Ca$_{2}$BaBr$_{6}$ [#162] by r2SCAN -> hole effective mass (harmonic mean over directions) 2.640 m₀
ZrO$_{2}$ [#137], under 20 GPa by PET-OMAD-S (machine-learned potential) -> atomic volume 10.1 Å3/atom [measured: ZrO2 (P42/nmc) at ambient pressure: volume = 11.16 Å³/atom (diffraction)]
WZn$_{2}$CuAs$_{4}$ [#121] by rev-vdW-DF2 -> computed energy band gap 0.00 eV
HfGe$_{2}$ [#63], biaxially strained by -3% in the (010) plane by r2SCAN -> atomic volume 17.2 Å3/atom [measured: unstrained HfGe2 (Cmcm): volume = 18.03 Å³/atom (diffraction)]
Hg$_{2}$CdS$_{3}$ [#9] by Stillinger-Weber (force field) -> atomic volume 25.0 Å3/atom
rhombohedral AlLaO$_{3}$ [#167], biaxially strained by -1.5% in the (0001) plane by r2SCAN -> lowest optical phonon frequency at Γ (imaginary shown as negative) -58.45 cm⁻¹, direction-averaged optical dielectric constant 4.424, directionally averaged long-wavelength refractive index 2.103, birefringence n$_{∥}$ − n$_{⊥}$ relative to the optic axis -0.007 [measured: unstrained AlLaO3 (R-3c): refractive index = 2 (at 1240 nm, spectroscopic ellipsometry); unstrained AlLaO3 (perovskite, R-3c): electronic permittivity = 4.51 (single crystal, FTIR reflectivity with factorized TO-LO fit)]
TlRb$_{2}$KCl$_{6}$ [#148] by r2SCAN -> atomic volume 32.8 Å3/atom
GaCoMn$_{2}$ [#216], biaxially strained by +2.4% in the (111) plane by PBEsol (remark: doubtful) -> magnetization M 0.50 Bohr magnetons per atom [measured: unstrained GaCoMn2 (F-43m): saturation moment per atom = 0.505 μB (polycrystal, SQUID magnetometry at 5 K in 5 T)]
Ir$_{3}$MoTi$_{4}$ [#139] by HISS -> density of states within about 0.2 eV of the Fermi energy 0.403 states/eV per atom
AgAsSnS$_{4}$ [#74] by r2SCAN (remark: doubtful) -> hole effective mass (harmonic mean over directions) 1.032 m₀
ThLi$_{2}$Rb$_{2}$O$_{4}$ [#12], biaxially strained by +2.25% in the (010) plane by r2SCAN+D3(BJ)-ATM -> total energy per atom referenced to zero strain 6.422 meV/atom, avg. in-plane stress (+ = tension) 2.736 GPa
KNa2H2F [Amm2] by MS0 -> ΔE$_{mix}$ vs. I4/mmm K$_{3}$H$_{2}$F and I4/mmm Na$_{3}$H$_{2}$F 51.51 meV/atom
Mo$_{2}$CrTa$_{3}$ [#123] by r2SCAN+rVV10 -> computed energy band gap 0.00 eV
ZnGeO$_{3}$ [#38], ε = +3% along [010], all other strain components zero by GLLB-SC -> computed energy band gap 3.31 eV
Zn$_{2}$Be$_{2}$STe$_{3}$ [#6] by M06-SX -> computed energy band gap 2.11 eV
Cd$_{3}$CaF$_{8}$ [#221] by HSE06 -> computed energy band gap 5.70 eV
HfTaPt4 [Pmmm] by HSE06 -> density of states within about 0.2 eV of the Fermi energy 0.232 states/eV per atom
GeRu2O6 [P-31m] by SevenNet-l3i5 (machine-learned potential) (remark: without LO-TO splitting) -> highest phonon wavenumber at q = 0 (without LO–TO splitting) 710 cm⁻¹
PbSnSe$_{4}$O$_{12}$ [#2] by HSE06 -> computed energy band gap 3.41 eV
Cu$_{2}$LiGe [#225] by PBEsol -> ρ$_{calc}$ 6.990 g/cm3, nearest-neighbor distance averaged over all atoms 2.517 angstrom, lattice parameter a 5.812 angstrom, mean bond length between the Cu site and its 8 nearest neighbours 2.517 angstrom [measured: a = 5.892 Å (diffraction)]
In$_{2}$CaTe$_{4}$ [#87] by LDA -> bulk modulus B$_{0}$ 20 GPa
KGaTe2 [I4/mcm] by PET-OMAD-S (machine-learned potential) -> second-order elastic constant C$_{44}$ 13.10 GPa, VRH Poisson's ratio 0.219, polycrystalline longitudinal sound velocity 2.846 km/s, S-wave velocity of the polycrystalline material 1.707 km/s, Debye temperature derived from elastic moduli 179.4 K
Al$_{2}$Mg$_{2}$CaN$_{4}$ [#8] by PET-MAD-S 1.6 (machine-learned potential) -> formation energy -1.30 eV per atom
CdMg$_{3}$O$_{4}$ [#65] by r2SCAN+rVV10 -> electron band mass 0.30 m₀